H4PbAsCl3 (R3)
functional: r2SCAN meta-GGA
volume: 20.4 Å³ per atom

RbKSe5 (Cm)
functional: vdW-DF-C09
hole effective mass (harmonic mean over directions): 0.408 m₀

InGaAl8As4P6 (Pm), -0.75% biaxial strain in the (001) plane
functional: r2SCAN50
calculated bandgap energy: 4.16 eV

WAs2 (C2/m), +0.8% biaxial strain in the (001) plane
functional: DFT (PBEsol)
density of states within about 0.2 eV of the Fermi energy: 0.405 states/eV per atom
strain energy Es: 1.897 meV/atom
direction-averaged in-plane stress σip (positive for tension): 2.310 GPa

CoPd6Al (P4/mmm)
functional: DFT (PBEsol)
remark: not the ground state
net magnetization: 0.00 μB/atom

HfO (P-62m), -3% uniaxial strain along [11-20], other dimensions held
functional: HSE06 hybrid DFT
calculated minimum vertical band gap: 0.522 eV
strain energy Es: 14.93 meV/atom
axial stress under uniaxial loading (tensile positive): -13.11 GPa

rhombohedral KNbO3 (R3m), -4.5% biaxial strain in the (11-20) plane, other dimensions held
functional: HSE06 hybrid DFT
calculated bandgap energy: 3.36 eV

La3Sn4Ge2 (C2/m)
functional: HSE06 hybrid DFT
remark: without LO-TO splitting
highest optical phonon frequency at Γ: 180 cm^-1

Mg2Zn3S4Se (I-4m2)
functional: AM05
calculated bandgap energy: 2.45 eV

C16H11ClO (P1), +0.5% biaxial strain in the (001) plane
functional: r2SCAN+D3(BJ)
length of lattice vector a: 3.840 Å
lattice constant b: 6.464 Å
unit-cell parameter c: 12.03 Å
mass density: 1.463 g/cm3
mean nearest-neighbor separation: 1.168 Å
d_min(Cl–first shell): 1.735 Å
measured: C16H11ClO (P1): a = 3.865, b = 6.523, c = 12.17 Å (single crystal, 100 K, single-crystal X-ray diffraction, on the paper's own axes)

A15 Cr3Ge
functional: DFT-LDA
formation enthalpy: -0.13 eV atom⁻¹

Sc2Pd4ZnIn (R-3m)
functional: PET-OMAD-S (machine-learned potential)
incompressibility: 128 GPa

VPO5 (P4/nmm)
functional: TASK
energy at which optical absorption first reaches 10 per micrometre: 2.841 eV
reflectivity R(λ = 589 nm): 13.66 %
optical constant n at 589 nm: 2.172
extinction coefficient κ (λ = 589 nm): 0.000
optical constant n at 193 nm: 2.186
extinction coefficient κ (λ = 193 nm): 0.879

SrCu2O3 (Pmmn), at 5 GPa
functional: OFR2
density of states within about 0.4 eV of the Fermi energy: 0.295 states/eV per atom

TiCo4Cu (F-43m)
functional: EAM (force field)
remark: without LO-TO splitting
highest optical phonon frequency at Γ: 439 cm^-1

IrGa (Pnma)
functional: DFT (PBEsol)
volume: 14.7 Å³ per atom
measured: IrGa (Pm-3m): volume 13.55 Å³/atom (diffraction)

Ta5Ni (P4/mmm)
functional: MACE-MPA-0 (machine-learned potential)
incompressibility: 204 GPa

Ag2NiSn (P4/nmm)
functional: DFT (PBEsol)
density of states within about 0.2 eV of the Fermi energy: 0.457 states/eV per atom
shear modulus (VRH average): 31.00 GPa
E_Hill: 85.59 GPa
c11: 165.6 GPa
c12: 87.93 GPa
c13: 109.9 GPa

Na2HfF6 (P-31m)
functional: LDA+U
remark: doubtful
hole effective mass (harmonic mean over directions): 6.022 m₀

Fe6PtPd (Fm-3m)
functional: PBEsol+SOC
calculated bandgap energy: 0.00 eV

Ce2O2Cl5 (Cmmm), -2.25% biaxial strain in the (010) plane
functional: DFT (PBEsol)
volume: 25.3 Å³ per atom

PdSnS (Pca21)
functional: r2SCAN meta-GGA
length of lattice vector a: 6.184 Å
lattice constant b: 6.188 Å
unit-cell parameter c: 6.152 Å
mass density: 7.255 g/cm3
mean nearest-neighbor separation: 2.503 Å

NbS (P-6m2), +1.5% biaxial strain in the (0001) plane
functional: r2SCAN meta-GGA
density of states within about 0.2 eV of the Fermi energy: 0.629 states/eV per atom
mean carrier speed at the Fermi energy: 5.500 10⁵ m/s
strain energy Es: 7.224 meV/atom
direction-averaged in-plane stress σip (positive for tension): 4.682 GPa

gamma-MnS, at 6 GPa
functional: SevenNet-0 (machine-learned potential)
remark: not the ground state
volume: 13.7 Å³ per atom
measured: MnS (F-43m) at ambient pressure: volume 21.95 Å³/atom (diffraction)